{"formula": "tetragonal AgLiB2S4", "sg": "I-4", "case": "strained +3.38% in shear between [110] and [001]", "xc": "r2SCAN meta-GGA", "E(ε) − E(0) [meV per atom]": 2.644, "σ_shear [GPa]": 1.710}
{"formula": "tetragonal intermetallic Ti3Pd4", "sg": "I4/mmm", "xc": "PET-OMat-S (machine-learned potential)", "cell volume per atom [Å3/atom]": 15.8}
{"formula": "rhombohedral Sc2Se2S", "sg": "R3m", "xc": "rev-vdW-DF2", "density [g/cm3]": 4.031, "mean NN distance [Å]": 2.601, "a-axis lattice constant [Å]": 3.809, "c [Å]": 27.54, "average distance from the Sc site to its 6 nearest neighbors [Å]": 2.689}
{"formula": "monoclinic Gd2Mn2O7 (gadolinium manganese oxide)", "sg": "C2/m", "xc": "r2SCAN meta-GGA", "magnetic moment [μB/atom]": 1.82}
{"formula": "tetragonal intermetallic Ag7Cu", "sg": "P4/mmm", "xc": "EAM (force field)", "remark": "without LO-TO splitting", "maximum zone-center phonon frequency (no LO-TO splitting) [cm-1]": 197}
{"formula": "Ti2Cu7", "sg": "C2/m", "xc": "DFT-LDA", "DOS within ~0.2 eV of EF [states/eV per atom]": 0.750}
{"formula": "spinel magnesium indium selenide", "xc": "rev-vdW-DF2", "E_form [eV/atom]": -0.71}
{"formula": "rhombohedral InSb (indium antimonide)", "sg": "R-3m", "xc": "BEEF-vdW", "DOS within ~0.2 eV of EF [states/eV per atom]": 0.705, "⟨vF⟩ [10⁵ m/s]": 9.129}
{"formula": "trigonal K2GeF6 (potassium hexafluorogermanate)", "sg": "P-3m1", "case": "biaxial ε∥ = +1.2%, (0001) plane", "xc": "DFT (PBEsol)", "E(ε) − E(0) [meV per atom]": 0.371, "⟨σ∥⟩ (tension positive) [GPa]": 0.849}
{"formula": "trigonal intermetallic NiPd3InBi", "sg": "P3m1", "xc": "AM05", "calculated bandgap energy [eV]": 0.00}
{"formula": "triclinic C10H22MnN4O16P4", "sg": "P-1", "xc": "rVV10", "min. optical phonon freq. at Γ (imag. as negative) [cm-1]": 53.70}
{"formula": "orthorhombic PbHgAg2S2Te2", "sg": "Aem2", "xc": "mBJ", "reflectance at 589 nm [%]": 24.67, "optical extinction coefficient at a wavelength of 589 nm": 0.982, "optical constant n at 193 nm": 1.740, "optical extinction coefficient at a wavelength of 193 nm": 1.672}
{"formula": "BaMgAu2Zn", "sg": "F222", "case": "I-4m2 order", "xc": "r2SCAN meta-GGA", "calculated bandgap energy [eV]": 0.00}
{"formula": "Cs3MoO3H3", "sg": "R3", "xc": "TM", "remark": "doubtful: it includes the strain energy of another functional's geometry", "E_form [eV/atom]": -1.20}
{"formula": "tetragonal K2TeAt6", "sg": "I4/m", "xc": "DFT (PBEsol)", "effective mass of electrons [m0]": 0.49}
{"formula": "Ti2Co4GeAl", "sg": "P4/mmm", "xc": "r2SCAN meta-GGA", "density [g/cm3]": 7.239, "mean NN distance [Å]": 2.522, "a-axis lattice constant [Å]": 4.067, "c [Å]": 5.979, "average distance from the Ge site to its 8 nearest neighbors [Å]": 2.521}
{"formula": "triclinic C24H10F24N10Co2", "sg": "P-1", "xc": "r2SCAN+rVV10", "cell volume per atom [Å3/atom]": 11.3}
{"formula": "monoclinic C10H4Br2N4S4", "sg": "P21/c", "case": "pressure: 3 GPa", "xc": "HSE06+D3(BJ)", "effective mass of electrons [m0]": 1.37}
{"formula": "rhombohedral Hg2Cd3Se5 (mercury cadmium selenide)", "sg": "R3m", "xc": "r2SCAN meta-GGA", "density [g/cm3]": 6.441, "mean NN distance [Å]": 2.665, "a-axis lattice constant [Å]": 4.358, "c [Å]": 53.29, "average distance from the Cd site to its 4 nearest neighbors [Å]": 2.662}
{"formula": "orthorhombic Cu2GaAlS4 (copper gallium aluminum sulfide)", "sg": "Fmm2", "xc": "r2SCAN0", "calculated bandgap energy [eV]": 3.13}
{"formula": "monoclinic HfGe2Si3N8", "sg": "Cc", "xc": "GW (G0W0@PBEsol)", "calculated bandgap energy [eV]": 4.51}
{"formula": "orthorhombic SrHfSe3 (strontium hafnium selenide)", "sg": "Amm2", "case": "with the lattice vectors of BaHfSe3", "xc": "HSE06 hybrid DFT", "optical absorption threshold at 10 per micron [eV]": 2.034, "reflectance at 589 nm [%]": 31.63, "optical constant n at 589 nm": 3.470, "optical extinction coefficient at a wavelength of 589 nm": 0.568, "optical constant n at 193 nm": 1.815, "optical extinction coefficient at a wavelength of 193 nm": 1.379}
{"formula": "monoclinic intermetallic V2Ta2Mo3", "sg": "C2/m", "case": "with the lattice vectors of V2W2Mo3", "xc": "AM05", "DOS within ~0.2 eV of EF [states/eV per atom]": 0.785}
{"formula": "monoclinic SnTi2S4Te2", "sg": "Cm", "xc": "rVV10", "E_form [eV/atom]": -0.83}
{"formula": "monoclinic AlGaIn2Sb2As2", "sg": "Cm", "case": "-0.8% [001] uniaxial strain", "xc": "r2SCAN meta-GGA", "longest center-to-vertex distance in the Al coordination polyhedron [Å]": 2.730, "average strain perpendicular to the loading direction [%]": 0.202}
{"formula": "tetragonal intermetallic TiTa7", "sg": "P4/mmm", "xc": "r2SCAN meta-GGA", "density [g/cm3]": 15.19, "mean NN distance [Å]": 2.855, "a-axis lattice constant [Å]": 4.676, "c [Å]": 6.571, "average distance from the Ta site to its 8 nearest neighbors [Å]": 2.857}
{"formula": "tetragonal Co2NbGe2 (cobalt niobium germanide)", "sg": "P4/mbm", "xc": "SevenNet-l3i5 (machine-learned potential)", "remark": "without LO-TO splitting", "maximum zone-center phonon frequency (no LO-TO splitting) [cm-1]": 295}
{"formula": "gaspéite (nickel carbonate)", "case": "+2% [1-100] uniaxial strain", "xc": "DFT (PBEsol)", "remark": "not the ground state", "directional harmonic mean hole mass ⟨1/mh*⟩⁻¹ [m0]": 1.853, "max. atomic spin moment ms [Bohr magnetons]": 1.593, "E(ε) − E(0) [meV per atom]": 2.406, "uniaxial stress (+ tensile, − compressive) [GPa]": 4.634, "experiment": "NiCO3 (R-3c): ordered moment 1.9 μB (for Ni, at 4.5 K, by neutron diffraction, on a powder)"}
{"formula": "tetragonal intermetallic Hf5Zn2Al", "sg": "I4/mmm", "xc": "PET-MAD-S 1.6 (machine-learned potential)", "E_form [eV/atom]": -0.23}
{"formula": "orthorhombic intermetallic AgIn3", "sg": "Pmmn", "xc": "r2SCAN meta-GGA", "density [g/cm3]": 7.934, "mean NN distance [Å]": 3.060, "a-axis lattice constant [Å]": 3.304, "lattice parameter b [Å]": 4.116, "c [Å]": 13.92, "average distance from the In site to its 12 nearest neighbors [Å]": 3.300}
{"formula": "cubic intermetallic GdAu2Mg", "sg": "Fm-3m", "case": "with the lattice vectors of GdAu2Li", "xc": "HSE06 hybrid DFT", "magnetic moment [μB/atom]": 1.88}
{"formula": "BaHfP2O8", "sg": "P-3m1", "xc": "r2SCAN meta-GGA", "cell volume per atom [Å3/atom]": 14.9}